DFT results

With DFT-PBEsol, we obtain for HfZrSiO$_{6}$ (space group No. 107) a ΔH$_{f}$ of -2.84 eV per atom.
With BLYP, we obtain for magnesium zinc oxide (Mg$_{4}$Zn$_{3}$O$_{7}$) (space group No. 166) (43% unlike-species pairs, R$\bar{3}$m ordering) a ΔH$_{f}$ of -2.30 eV per atom.
Calculations on AgIn$_{2}$AsS$_{2}$ (space group No. 119) with DFT-PBEsol yield a ΔH$_{f}$ of -0.33 eV per atom.
With hybrid DFT (HSE06), we obtain for V$_{3}$Fe intermetallic (space group No. 223) a ΔH$_{f}$ of 0.15 eV per atom.
With r²SCAN+D3(BJ), we obtain for CClP (space group No. 107) a ΔH$_{f}$ of 0.70 eV per atom.
With PET-OMAD-S (machine-learned potential), we obtain for zinc lead mercury sulfide (ZnPbHg$_{6}$S$_{8}$) (space group No. 6) a ΔH$_{f}$ of -0.27 eV per atom.
Calculations on iridium tin selenide (IrSnSe$_{4}$) (space group No. 10) with r²SCAN+D3(BJ) yield a ΔH$_{f}$ of -0.42 eV per atom.
With DFT (LDA), we obtain for RbAgSiH$_{6}$ (space group No. 149) a ΔH$_{f}$ of -0.05 eV per atom.
Calculations on Cd$_{2}$Zn$_{3}$S$_{3}$Te$_{2}$ (space group No. 160) with MACE-MPA-0 (machine-learned potential) yield a ΔH$_{f}$ of -0.59 eV per atom.
Calculations on SrGeN$_{2}$O$_{8}$ (space group No. 12) with MACE-MPA-0 (machine-learned potential) yield a ΔH$_{f}$ of -0.93 eV per atom.
With SevenNet-0 (machine-learned potential), we obtain for barium calcium titanium selenide (BaCaTiSe$_{4}$) (space group No. 11) a ΔH$_{f}$ of -1.65 eV per atom.
With DFT (r2SCAN), we obtain for Ni$_{2}$AuIn intermetallic (space group No. 216) a ΔH$_{f}$ of 0.03 eV per atom.
Calculations on Hf$_{2}$Ni$_{3}$CuAl$_{2}$ intermetallic (space group No. 156) with DFT-PBEsol yield a ΔH$_{f}$ of -0.59 eV per atom.
Calculations on sodium lithium silver fluoride (NaLiAgF$_{6}$) (space group No. 163) with SevenNet-l3i5 (machine-learned potential) yield a ΔH$_{f}$ of -1.83 eV per atom.
With DFT (LDA), we obtain for Ag$_{2}$CuSn intermetallic (space group No. 156) a ΔH$_{f}$ of 0.21 eV per atom.
Calculations on Zn2SSe (space group R3m) with MACE-MPA-0 (machine-learned potential) yield a ΔH$_{f}$ of -0.76 eV per atom.
Calculations on FeAg$_{7}$ intermetallic (space group No. 139) with DFT (r2SCAN) (remark: doubtful: it includes the strain energy of another functional's geometry) yield a ΔH$_{f}$ of 0.18 eV per atom.
With DFT-PBEsol, we obtain for ScTiCu$_{4}$Ga$_{2}$ intermetallic (space group No. 123) a ΔH$_{f}$ of -0.15 eV per atom.
With DFT (r2SCAN), we obtain for Pb4CdSe2Te3 (space group I4mm) a ΔH$_{f}$ of -0.53 eV per atom.
Calculations on RhCo intermetallic (space group No. 166) with DFT-PBEsol yield a ΔH$_{f}$ of 0.09 eV per atom.
With MS-B86bl, we obtain for hafnium tantalum vanadium germanide (HfTaV$_{2}$Ge$_{2}$) (space group No. 99) a ΔH$_{f}$ of -0.57 eV per atom.
With DFT-PBEsol, we obtain for silver gold oxide (AgAu$_{3}$O$_{4}$) (space group No. 1) a ΔH$_{f}$ of -0.08 eV per atom.
Calculations on TaW$_{6}$Ru intermetallic (space group No. 123) with SevenNet-0 (machine-learned potential) yield a ΔH$_{f}$ of -0.11 eV per atom.
Calculations on calcium titanium nitride (CaTiN$_{2}$) (space group No. 156) with PET-OMat-S (machine-learned potential) yield a ΔH$_{f}$ of -1.19 eV per atom.
With DFT (r2SCAN), we obtain for thulium palladium platinum arsenide (Tm$_{2}$PdPtAs$_{2}$) (space group No. 115) a ΔH$_{f}$ of -1.13 eV per atom.
Calculations on yttrium zirconium phosphide (Y$_{2}$ZrP$_{3}$) (space group No. 164) with DFT (r2SCAN) (remark: doubtful) yield a ΔH$_{f}$ of -1.77 eV per atom.
With r²SCAN-L, we obtain for BaZnC2O6 (space group R-3m) (remark: doubtful: it includes the strain energy of another functional's geometry) a ΔH$_{f}$ of -1.92 eV per atom.
Calculations on Ba$_{4}$SbTe$_{2}$I (space group No. 139) with DFT-PBEsol yield a ΔH$_{f}$ of -1.62 eV per atom.
Calculations on C16H22Br6F2N2Sn (space group P-1) with DFT (LDA) yield a ΔH$_{f}$ of -0.40 eV per atom.
Calculations on Zr$_{2}$WAu intermetallic (space group No. 123) with hybrid DFT (HSE06) (remark: doubtful: it includes the strain energy of another functional's geometry) yield a ΔH$_{f}$ of -0.23 eV per atom.
With PBEsol+D3, we obtain for cadmium aluminum oxide (CdAl$_{2}$O$_{4}$) (space group No. 111) (remark: doubtful: it includes the strain energy of another functional's geometry) a ΔH$_{f}$ of -2.37 eV per atom. Measurements on CdAl2O4 (Fd-3m) find a formation enthalpy of -1917 kJ/mol (298 K, Kubaschewski's thermochemical tables).
With DFT (r2SCAN), we obtain for Au$_{8}$SiGe$_{3}$S$_{12}$ (space group No. 1) a ΔH$_{f}$ of -0.21 eV per atom.